Simulation summary

Formula & Space group & Method & Remark & Result & lab value \\
\hline
Be$_2$MgP$_2$ & P$\bar{3}$m1 & the RPA on formation and cohesion (on r2SCAN's orbitals) & - & formation energy in the random phase approximation -0.62 eV per atom; cohesive energy in the random-phase approximation 3.51 eV per atom & - \\
AlCdSbTe & R3m & r2SCAN & - & fixed-lattice temperature coefficient of the bandgap dE_g/dT around 300 K using r2SCAN phonons -0.359 meV/K & - \\
IrO$_4$Sr$_2$ & I4/mmm & r2SCAN & the magnetic order is undecided & maximum on-site magnetic moment 0.42 Bohr magnetons; saturation magnetic polarisation J$_s$ 0.11 T; absolute DOS spin polarization at E$_F$ 64 %; FM stabilisation energy against the most favourable competing order 0.0 meV per magnetic atom & IrO4Sr2 (I41/acd): ordered moment 0.208 μB (for Ir, at 4 K, by neutron diffraction, on a single crystal); IrO4Sr2 (K2NiF4 type): saturation moment per atom 0.02 μB (in a saturating field, weak ferromagnetism of canted antiferromagnet, isothermal magnetisation) \\
(100)-oriented Mg$_2$SeTe surface & P$\bar{4}$m2 & r2SCAN & - & E$_{surf}$ 0.43 J m-2 & - \\
KIrP & Cmce & r2SCAN+rVV10 & - & formation energy from the elements -0.61 eV per atom & - \\
antifluorite Na2S & Fm-3m & the RPA on formation and cohesion (on r2SCAN's orbitals) & - & formation energy in the random phase approximation -1.33 eV per atom; cohesive energy in the random-phase approximation 2.91 eV per atom & formation enthalpy -372 kJ/mol (cubic, 298 K), cohesive energy 207.4 kcal/mol, or 2.998 eV per atom (antifluorite) \\
(112)-oriented SnTi$_4$ surface & P2$_1$/m & r2SCAN & - & E$_{surf}$ 1.73 J m-2 & - \\
Bi$_2$Pb$_5$S$_8$ & Cmcm & HSE06 & - & calculated minimum direct band gap 0.96 eV; calculated band-gap energy (incl. SOC) 0.37 eV & - \\
(101)-oriented HgTi surface & P4/mmm & r2SCAN & - & E$_{surf}$ 1.32 J m-2 & - \\
HHfPd & P4/nmm & r2SCAN & - & modulus of rigidity 56 GPa; E 150 GPa & - \\
(101)-oriented FeMnSi$_2$ surface & P2$_1$ & r2SCAN & - & workfunction 4.99 eV & - \\
Na4OCl2 & I4/mmm & HSE06 & - & calculated electronic band gap 3.59 eV & - \\